[DFT (r2SCAN)] RbPtO2 in Cmcm: V/N = 22 Å³/atom
[r2SCAN+U] Mn4CrF10 in R-3m: V/N = 12 Å³/atom
[DFT (r2SCAN)] IrBe5 in F-43m: V/N = 9 Å³/atom
[r2SCAN+rVV10] triclinic C8H24N6NiO4 in P-1: V/N = 8 Å³/atom; vs experiment: volume 8.43 Å³/atom (296 K, diffraction)
[r2SCAN+rVV10] monoclinic rubidium uranium plutonium sulfide Rb3U2PuS6 in C2/m: V/N = 28 Å³/atom
[DFT (r2SCAN)] orthorhombic Na5CuO2(CO3) in Pmm2: V/N = 15 Å³/atom
[DFT (r2SCAN)] orthorhombic La-Y-Rh-Pt compound LaYRhPt in Amm2: V/N = 23 Å³/atom
[DFT (r2SCAN)] trigonal Pd-Pt-Cu compound Pd2Pt3Cu in P-3m1: V/N = 15 Å³/atom
[DFT (r2SCAN)] triclinic Sn2(SO4)3 in P-1: V/N = 14 Å³/atom
[DFT (r2SCAN)] Ni5Pd4Cu2 in P-1: V/N = 12 Å³/atom
[DFT (r2SCAN)] EuSc3(BO3)4 in C2/c: V/N = 11 Å³/atom; vs experiment: volume 10.93 Å³/atom (293 K, diffraction)
[DFT (r2SCAN)] tetragonal Ba-Pt-In-Bi compound Ba2Pt4In3Bi in P-4m2: V/N = 25 Å³/atom
[DFT (r2SCAN)] TlPdF6 in P-1: V/N = 14 Å³/atom
[DFT (r2SCAN)] monoclinic MgSn(PO4)2 in C2/m: V/N = 11 Å³/atom
[DFT (r2SCAN)] La2IrPd3Ge4 in P-4m2: V/N = 19 Å³/atom
[DFT (r2SCAN)] Li4TcH5 in I4/m: V/N = 8 Å³/atom